Calculated properties

| Compound | Space group | System | Theory | Remark | Result | experiment |
|---|---|---|---|---|---|---|
| HgGaCl4 | P-1 | - | DFT-LDA | - | atomic volume 23.7 Å³ per atom | - |
| Bi1 F5 N2 | Immm | (100) biaxial strain, ε = +1.5% | r2SCAN meta-GGA | - | computed bandgap 3.19 eV | - |
| As1 In1 S2 | R3m | - | LAK | - | m_h* (harmonic average over directions) 0.370 m_e | - |
| Ge1 K2 Pb1 Sn1 Te4 | Cm | - | WC | - | computed bandgap 0.75 eV | - |
| Fe6CoNi3 | P4mm | - | DFT (PBEsol) | - | lattice parameter along the a axis 2.451 Å; unit-cell edge length c 18.06 Å; density ρ 8.731 g/cm3; average nearest-neighbor distance ⟨d_NN⟩ 2.451 Å | - |
| C4 Si1 Tl4 | P6₃mc | - | DFT (PBEsol) | - | DOS near E_F (about ±0.4 eV) 0.205 states/eV per atom; modulus of rigidity (Hill average) 27.47 GPa; Hill Young's modulus E_H 74.41 GPa; second-order elastic constant C11 148.5 GPa; second-order elastic constant C12 92.27 GPa; second-order elastic constant C13 46.60 GPa | - |
| Al1 Mg2 Ni1 | P6₃/mmc | +1.5% [11̄00] uniaxial strain | PBEsol+DMFT | - | maximum long-time d-shell magnetic moment in the paramagnetic phase 0.024 μ_B; largest instantaneous d-shell magnetic moment 0.901 μ_B; ratio of the quasiparticle effective mass to the band mass 1.069 | - |
| ordered BiSb₂O₄Br₀.₅Cl₀.₅ | I4/mmm | same cell size and shape as In₂Sb₄O₈BrCl | HSE06 hybrid DFT | - | computed lowest direct band-gap energy E_dir 2.580 eV; m_h* (harmonic average over directions) 0.587 m_e | - |
| Br1 I2 | C2 | +1% [100] uniaxial strain | SOGGA | - | computed bandgap 1.12 eV | - |
| Cu4 Mg1 Ta1 | F4̄3m | - | PET-OMAD-S (machine-learned potential) | - | incompressibility 137 GPa | - |
| O8 Ti1 Zn6 | Fm3̄m | - | SevenNet-0 (machine-learned potential) | - | incompressibility 142 GPa | - |
| ordered InP₀.₆As₀.₄ | C2 | - | PET-MAD-S 1.6 (machine-learned potential) | - | ΔH_f -0.38 eV per atom | - |
| Ag1 S3 Sn1 Tl1 | Cmcm | - | r2SCAN meta-GGA | - | median optical transition energy 3.620 eV | - |
| Pb2MgSTeSe | Cm | - | optPBE-vdW | - | computed lowest direct band-gap energy E_dir 0.653 eV | - |
| Co3Pt3NiSn | Amm2 | - | DFT (PBEsol) | - | DOS near E_F (about ±0.2 eV) 1.032 states/eV per atom; spin polarization around the Fermi energy -67.31 %; maximum site-projected spin moment 1.681 μ_B | - |
| WO3 | P4/nmm | +2.25% shear strain between [100] and [001] | MACE-MPA-0 (machine-learned potential) | - | strain energy per atom 1.402 meV per atom; shear stress component 1.375 GPa | - |
| Ca3 O6 W1 | P2₁/c | (100) biaxial strain, ε = +1.5% | HSE06 hybrid DFT | - | computed bandgap 4.70 eV | unstrained Ca3 O6 W1 (P21/c): band gap 3.6 eV (powder, diffuse reflectance) |
| Ba3 Ge4 | Immm | at 3 GPa | DFT (PBEsol) | - | atomic volume 27.7 Å³ per atom | Ba3 Ge4 (Cmmm) at ambient pressure: volume 31.12 Å³/atom (diffraction) |
| C₅H₅NO₃S | P2₁/c | - | r2SCAN+D3(BJ) | without LO-TO splitting | highest optical phonon frequency at Γ 3252 cm⁻¹ | - |
| Cu2TiS2Te | Imm2 | - | r2SCAN meta-GGA | doubtful | m_h* (harmonic average over directions) 0.637 m_e | - |
| K2CdGeSe3S | Cmc21 | - | DFT (PBEsol) | - | atomic volume 26.2 Å³ per atom | - |
| Ag8 Cu1 Sn3 | P3m1 | at 1 GPa | rVV10 | - | atomic volume 20.0 Å³ per atom | - |
| Pb1 Sn1 Te4 Zn2 | R3m | - | HSE06 hybrid DFT | doubtful: it includes the strain energy of another functional's geometry | ΔH_f -0.29 eV per atom | - |
| C₄H₆O₂ | P2₁/c | at 6 GPa | PET-OMat-S+D3(BJ) (machine-learned potential) | - | atomic volume 6.8 Å³ per atom | C4H6O2 (P21/c) at ambient pressure: volume 8.96 Å³/atom (180 K, diffraction) |
| C1 Ge10 Si1 | Cm | - | HSE06 hybrid DFT | - | computed bandgap 0.00 eV | - |
| Na2 Se4 Si1 Zn1 | I4̄ | - | HSE06 hybrid DFT | - | electron effective mass m* 0.24 m_e | - |
| VZnCd2Pb3 | C2/m | on the lattice of VZnCd2Ga3 | DFT (PBEsol) | - | average nearest-neighbor distance ⟨d_NN⟩ 2.680 Å; average nearest-neighbor distance at the 10-coordinate Pb site 2.768 Å | - |
| Fe1 O3 Sc1 | P4mm | - | LDA+U | - | maximum site-projected spin moment 4.012 μ_B | Fe1 O3 Sc1 (R3c): ordered moment 3.71 μB (for Fe, roughly, at 5 K) |
| Nb1 Se4 Te2 V2 | P3m1 | spins antiparallel between neighbouring (112̄0) planes | rev-vdW-DF2 | - | density ρ 6.470 g/cm3; average nearest-neighbor distance ⟨d_NN⟩ 2.594 Å | - |
| S1 Si1 | C2/m | - | TASK | - | computed lowest direct band-gap energy E_dir 1.136 eV | - |
| hexagonal ZrO | P6̄2m | (0001) biaxial strain, ε = +1.5% | HSE06 hybrid DFT | - | DOS near E_F (about ±0.2 eV) 0.029 states/eV per atom | - |
| MgTiAu4 | Cmmm | - | HSE06 hybrid DFT | - | DOS near E_F (about ±0.2 eV) 0.257 states/eV per atom; modulus of rigidity (Hill average) 51.90 GPa; Hill Young's modulus E_H 138.7 GPa; ν_VRH 0.336; polycrystalline P-wave velocity 3.872 km s⁻¹; transverse wave speed c_T in a polycrystalline solid 1.923 km s⁻¹ | - |